Calculated properties

At the r²SCAN level, CSi5Sn4 (R3m) (biaxially strained by -1% in the (11-20) plane) shows a c lattice constant of 49.36 Å, a density ρ of 4.498 g/cm^3, an average nearest-neighbor distance of 2.392 Å, a distance from tin to the closest atom in its first coordination shell of 2.201 Å, a longest Sn–neighbour distance in the first coordination sphere of 2.584 Å and an out-of-plane strain ε_⊥ for the (11-20) orientation of 0.597 %.

According to r²SCAN, Al3Fe2Pt (P4/mmm) (uniaxial strain ε = +2% along [100]) has a c lattice constant of 8.677 Å, a density ρ of 8.677 g/cm^3, an average nearest-neighbor distance of 2.482 Å, a distance from aluminum to the closest atom in its first coordination shell of 2.438 Å and a longest Al–neighbour distance in the first coordination sphere of 2.971 Å.

As measured, In2Te3 (tetradymite type, R-3m) has a = 4.27, c = 29.65 Å (high-pressure phase). As measured, unstrained In2Te3 (β, F-43m) has a density of 5.73 g/cm³ (300 K). At the r2SCAN+D3(BJ) level, Bi2Te3-type In2Te3 (R-3m) (+1.5% uniaxial strain along [11-20]) shows a c lattice constant of 29.16 Å, a density ρ of 6.564 g/cm^3, an average nearest-neighbor distance of 2.925 Å, a distance from indium to the closest atom in its first coordination shell of 2.875 Å, a longest In–neighbour distance in the first coordination sphere of 3.164 Å and a ⟨ε_⊥⟩ of -0.519 %.

At the GGA-PBEsol level, Cr3GaC2 (P63/mmc) (-0.5% uniaxial strain along [11-20]) shows a c lattice constant of 17.01 Å, a density ρ of 6.907 g/cm^3, an average nearest-neighbor distance of 2.058 Å, a distance from carbon to the closest atom in its first coordination shell of 1.915 Å, a longest C–neighbour distance in the first coordination sphere of 2.042 Å and a ⟨ε_⊥⟩ of 0.129 %.

In the lab, O6V2Zn (monoclinic ambient phase, C2/m) shows a = 9.265, b = 3.524, c = 6.589 Å (300 K, powder XRD, on the paper's own axes). According to r²SCAN, brannerite-type O6V2Zn (uniaxial strain ε = +2% along [001]) (remark: doubtful) has a c lattice constant of 6.704 Å.

According to r²SCAN, Ba2GaPd4Zn3 (P-4m2) (remark: doubtful) has a c lattice constant of 10.33 Å.

According to r²SCAN, AlInTe2 (R-3m) (remark: doubtful: two programs disagree under PBEsol) has a c lattice constant of 23.25 Å.

According to r²SCAN, CGaW2 (R3m) (remark: doubtful: two programs disagree under PBEsol) has a c lattice constant of 20.27 Å.